| crystal | space group | case | theory | remark | result | measured |
|---|---|---|---|---|---|---|
| HfSnS4 | - | 2D slab | hybrid DFT (HSE06) | - | computed maximum gap around the Fermi energy 1.964 eV; computed energy separation between the highest filled and lowest empty states 1.964 eV | - |
| 6H-ZnS | P63mc | Zr substituting for Zn (site 3 of 3), 1 in 18 | DFT (r2SCAN) | - | computed maximum gap around the Fermi energy 2.299 eV; computed energy separation between the highest filled and lowest empty states 0.000 eV | undoped ZnS (6H, P63mc): band gap 3.84 eV |
| Al4CO4 | No. 36 | - | evGW0@r2SCAN | - | computed maximum gap around the Fermi energy 6.207 eV; computed energy separation between the highest filled and lowest empty states 6.207 eV | - |
| Ag2AlBS4 | I-4 | - | DFT (r2SCAN) | - | computed maximum gap around the Fermi energy 2.557 eV; computed energy separation between the highest filled and lowest empty states 2.557 eV | - |
| β-InSe | - | - | GW (G0W0 from PBEsol) | - | computed maximum gap around the Fermi energy 1.025 eV; computed energy separation between the highest filled and lowest empty states 1.025 eV | band gap 1.28 eV |
| Hf2SnS5Se | - | Zr_Hf (next to 6 S) in a sheet, site fraction 1/6 | HSEsol | - | computed maximum gap around the Fermi energy 1.552 eV; computed energy separation between the highest filled and lowest empty states 1.552 eV | - |
| In2Al2PAs3 | No. 156 | - | GW (G0W0 from HSE06) | - | computed maximum gap around the Fermi energy 1.430 eV; computed energy separation between the highest filled and lowest empty states 1.430 eV | - |
| johachidolite (CaAlB3O7) | - | neutral V_Al, 48-atom simulation cell | DFT (PBEsol) | - | computed maximum gap around the Fermi energy 4.852 eV; computed energy separation between the highest filled and lowest empty states 0.000 eV | - |
| In3Ga3P4As2 | No. 25 | neutral V_In (next to 4 P), 24-atom simulation cell | hybrid DFT (HSE06) | doubtful: the moment doesn't fit the electron count, so bands are partly filled on this k-mesh | computed maximum gap around the Fermi energy 0.824 eV; computed energy separation between the highest filled and lowest empty states 0.000 eV; net spin magnetisation per cell 0.750 μ_B; maximum site-projected spin moment 0.087 μ_B | - |
| Mo2SSe3 | No. 25 | neutral V_Mo (site 4 of 4), 48-atom simulation cell | hybrid DFT (HSE06) | - | computed maximum gap around the Fermi energy 0.642 eV; computed energy separation between the highest filled and lowest empty states 0.642 eV; net spin magnetisation per cell 4 μ_B; maximum site-projected spin moment 0.337 μ_B | - |
| Ba2CdTe3 | No. 62 | neutral V_Cd, 48-atom simulation cell | DSH | - | computed maximum gap around the Fermi energy 1.281 eV; net spin magnetisation per cell 2 μ_B; maximum site-projected spin moment 0.521 μ_B | - |
| In3Ga5Te4Se4 | No. 6 | - | PBE0+SOC | - | computed maximum gap around the Fermi energy 1.736 eV; computed energy separation between the highest filled and lowest empty states 1.736 eV | - |